Calculated properties

cubic SrTiO3 in Pm-3m / r2SCAN / volume 12.0 Å³/atom; vs experiment: volume = 11.85 Å³/atom (diffraction)
GeSi3 in P3m1, (11-20) surface, 9.6 Å film, hydrogen-capped / LDA / electron affinity 3.59 eV
orthorhombic Se in Pbam / rev-vdW-DF2 / density of states within about 0.4 eV of the Fermi level 0.506 states/eV per atom
4H-SiC(101̄0) surface, hydrogen-terminated film, 10.7 Å thick / HSE06 / calculated band gap 3.56 eV; vs experiment: bulk SiC (4H, P63mc): band gap = 3.3 eV (indirect)
In2Al2SeS5 in C2 / PBEsol / density 4.339 g/cm³ / mean distance to the nearest neighbour 2.455 Å / lattice constant a 11.04 Å / lattice constant b 6.381 Å / lattice constant c 6.794 Å / β of the conventional cell 123.2 °
Ni₂AuSn, thin film exposing the (110) face, thickness ≈ 9 Å / PBEsol / density of states within about 0.2 eV of the Fermi level 0.633 states/eV per atom
Sr4Ti3O10 in I4/mmm, N substituting for O (site 1 of 4), 10% N / PBEsol / calculated gap between filled and empty levels 0.000 eV
rhombohedral AgAl in R3̄m / PET-MAD-S 1.6 (machine-learned potential) / volume 16.5 Å³/atom
rock-salt HfN(001) surface in Fm3̄m, d_slab = 11.3 Å / PET-OMat-S (machine-learned potential) / surface energy 1.15 J/m2
monoclinic ZrSnS₄ in P2/m / PET-MAD-S 1.6+D3(BJ) (machine-learned potential) / shear modulus (Hill average) 21.68 GPa / Young's modulus (Hill average) 54.00 GPa / Poisson's ratio (Hill average) 0.245
orthorhombic Ta₃WMo₂(010) surface in Amm2, d_slab = 9.6 Å / r2SCAN / density of states within about 0.2 eV of the Fermi level 0.948 states/eV per atom
ordered Sc₀.₅Al₀.₅N, thin film exposing the (112̄0) face, approx. thickness: 8 Å, orientation: {110} (parent cubic basis), substitution: Ga for outermost Al / PBEsol / ionization energy 3.77 eV
monoclinic ordered PdNiGe₀.₅Si₁.₅ in Pm, neutral point defect V_Si (site 3 of 3), 32 atoms/cell / PBE / mean outward shift of the defect site's first shell of neighbours 0.015 Å / largest shift of a host atom 0.213 Å
RuFe, thin film exposing the (110) face, around 8 angstroms thick, outermost ruthenium swapped out for osmium / PBE+rVV10L / work function 4.95 eV
tetragonal Li₂Mg₃As₂S in P4/mmm, point defect Br_S, 1 of 4 replaced / PET-MAD-S 1.6 (machine-learned potential) / substitution energy 0.73 eV
LaLuO3 in P3m1, (11-20) surface, 3.8 Å film / PBEsol / ionization energy 4.50 eV
rock-salt ZrN in Fm3̄m / PBE / lattice constant a 4.594 Å; vs experiment: a = 4.567 Å (NaCl type)
hexagonal BN in P6̄m2, 2D form, 3-layer slab / r2SCAN+rVV10 / electron affinity 1.05 eV; vs experiment: BN (cubic, F-43m): electron affinity = -0.3 eV
trigonal SnSi₂(112̄0) surface in P3̄m1, hydrogen-terminated film, 4.1 Å thick / PBE / distance between the film's outermost nuclei other than H 2.226 Å / shortest distance between two atoms other than H 2.357 Å
orthorhombic Ge₂PBr in Pmn2₁, 2D form, layer number N = 1 / HSE06@PBE / calculated band gap 1.72 eV
monoclinic ordered W₀.₅Mo₀.₅S₁.₅Se₀.₅ in Cm, 2D form, layer number N = 1 / rev-vdW-DF2 (remark: doubtful) / electron affinity 4.45 eV
orthorhombic WPtNi(100) surface in Imm2, d_slab = 5.4 Å / LDA (remark: doubtful: it includes the strain energy of another functional's geometry) / surface energy 2.87 J/m2
CdF₂, 2D form / LAK / electron affinity 4.79 eV
trigonal MgSn₂Br₆ in P3̄1m / LDA / bulk modulus 37 GPa
trigonal In₂NP(112̄0) surface in P3m1, d_slab = 7.6 Å / PBEsol / ionization energy 5.27 eV
rhombohedral ordered Zn₀.₅Hg₀.₅Te(112̄0) surface in R3m, d_slab = 9.1 Å / PBE / ionization energy 5.13 eV
tetragonal CoPtAl₂(110) surface in P4/mmm, d_slab = 8.5 Å / PBE / work function 4.86 eV
C16 Zr₂Ni(101) surface, d_slab = 6.0 Å / PBEsol / work function 3.65 eV
ε-FeSi-type NiSi(001) surface, d_slab = 6.7 Å / PBEsol / work function 4.68 eV; vs experiment: NiSi (Pnma): work function = 4.82 eV
zinc-blende InP in F4̄3m / LDA / shear modulus (Hill average) 34.10 GPa / Young's modulus (Hill average) 88.20 GPa / elastic constant C11 101.0 GPa / elastic constant C12 56.26 GPa / elastic constant C44 45.21 GPa / Poisson's ratio (Hill average) 0.293; vs experiment: shear modulus = 33 GPa, Young's modulus = 86 GPa, C11 = 101 GPa, C12 = 57.6 GPa (cubic ZnS structure), C44 = 45.6 GPa (298 K), Poisson's ratio = 0.36
ZnSiP2 in R3m / PBE / volume 19.9 Å³/atom
orthorhombic Li₂Mg in Cmcm / PBE / volume 20.4 Å³/atom